DFT results

B2 TmCd
functional: PBEsol
B0: 69 GPa

L10 NbIr
functional: r2SCAN+D4
B0: 281 GPa
experiment: bulk modulus 301 GPa (CuAu type)

alunite (KAl₃(SO₄)₂(OH)₆)
functional: revTPSS, Reuss's bound, as under hydrostatic pressure
B0: 45 GPa

scheelite-type BaMoO₄ in I4₁/a, #88
functional: PBE0
B0: 60 GPa
experiment: bulk modulus 56 GPa (scheelite, high-pressure synchrotron powder X-ray diffraction)

Rb₂CuCl₄ in Cmce, #64
functional: PBE+D3
B0: 16 GPa

ZrSiO4 in I41/amd
functional: PET-OMAD, Reuss's bound at 300 K, on a structure that the potential relaxed and DFT didn't
B0: 203 GPa
experiment: bulk modulus 225 GPa (zircon)

diamond-cubic Ge
functional: PBEsol
B0: 68 GPa
experiment: bulk modulus 77.2 GPa (isothermal)

half-Heusler ZrNiSn in F4̄3m, #216
functional: HSEsol
B0: 143 GPa

GdVO₄ in I4₁/amd, #141
functional: RPBE, Reuss's bound, as under hydrostatic pressure
B0: 102 GPa
experiment: bulk modulus 114.6 GPa (powder, ultrasonic measurements)

TmPO₄ in I4₁/amd, #141
functional: optB88-vdW
B0: 158 GPa
experiment: bulk modulus 135 GPa (zircon, high-pressure powder XRD)

1T-TiSe₂ in P3̄m1, #164
functional: r2SCAN+D3
B0: 38 GPa

half-Heusler TiNiSn in F4̄3m, #216
functional: rVV10
B0: 123 GPa
experiment: bulk modulus 124.9 GPa